Simulation summary

trigonal Hf2Ga2N (#143) by r2SCAN => enthalpy of formation -0.95 eV/atom
trigonal PdScTe3 (#163) by r2SCAN+rVV10 => cell volume per atom 27.4 Å³/atom
cubic FeCoSb (#216) by r2SCAN => shear modulus 61 GPa, Young modulus 160 GPa
hexagonal SrO2 (#187), (11-22) surface by r2SCAN => ionization potential 3.22 eV
Mg2CrBi (Cmcm) by r2SCAN+rVV10 => volumetric mass density 5.93 g cm⁻³, decomposition energy (negative if stable) 70 meV per atom, atomization energy per atom 2.61 eV/atom, Fermi-level density of states 0.20 per eV per atom
tetragonal KMgSb (#129) by r2SCAN+rVV10 => cell volume per atom 31.4 Å³/atom; vs experiment: volume = 31.65 Å³/atom (diffraction)
orthorhombic ordered Li2BaFeAlAs2.75P0.25 (#35) by r2SCAN => magnetic moment per atom 0.00 μB per atom
monoclinic Sc2MoO5 (#12) by r2SCAN => magnetic moment per atom 0.00 μB per atom
SrBiCoSbO6 (R3) by r2SCAN+U => enthalpy of formation -1.91 eV/atom
Na2FeAlMo2O10 (P-1) by r2SCAN+U => spin-spiral energy gain over the lowest collinear state 0.0 meV per magnetic atom, angle away from parallel or antiparallel alignment for the spiral's nearest rotating spins 0.00 degrees, spin rotation per unit length along the spiral propagation direction 0 ° per nm
monoclinic CrIr2Ag (#12) by r2SCAN => maximum atomic magnetic moment μ_max 2.79 μB, magnetisation μ0M 0.04 T, magnitude of the spin polarisation P at the Fermi energy 6 %
rhombohedral Pd4Ge3Te5 (#146) by r2SCAN+rVV10 => enthalpy of formation -0.30 eV/atom
tetragonal FeSe2 (#113) by derived from r2SCAN and from the RPA on formation and cohesion (on r2SCAN's orbitals) => RPA formation energy minus that of the density functional -0.02 eV/atom
monoclinic Ba3Ni2O5 (#5) by r2SCAN+U => cell volume per atom 17.6 Å³/atom
rhombohedral Fe2SiO4 (#160) by r2SCAN => magnetic moment per atom 1.14 μB per atom
monoclinic AlTa3N6 (#12) by a learned potential, harmonic, on a structure that the potential relaxed and DFT didn't => lowest Γ-point optical phonon frequency from a machine-learned potential (negative if imaginary) 44 1/cm, ω_max(Γ) (MLIP, no LO-TO splitting) 1005 1/cm, MLIP-predicted frequency of the softest cell-doubling mode (negative for an unstable mode) 25 1/cm, imaginary soft-mode frequency from an ML potential (most negative value, 0 if none) 0 1/cm, highest phonon frequency from a machine-learned interatomic potential 1014 1/cm, first moment of the normalised phonon DOS from a machine-learned potential 422 1/cm
cubic Co3RhIn4 (#229) by r2SCAN => calculated Eg 0.00 eV
trigonal CoSe (#164) by r2SCAN+rVV10 => cell volume per atom 20.7 Å³/atom; vs experiment: CoSe (P63/mmc): volume = 15.12 Å³/atom (diffraction)
ZnCrTe2 (I-42d) by r2SCAN+rVV10 => calculated Eg 0.00 eV
monoclinic LaCoC (#14) by r2SCAN => cell volume per atom 15.6 Å³/atom
monoclinic Rb3SiTe3 (#12) by r2SCAN => enthalpy of formation -0.99 eV/atom
orthorhombic Mn5OsIrGa (#25) by r2SCAN => magnetic moment per atom 0.47 μB per atom
trigonal BaNb2Co2As4 (#164) by r2SCAN => cell volume per atom 20.2 Å³/atom
rhombohedral MnHfO3 (#148) by r2SCAN => magnetic moment per atom 0.00 μB per atom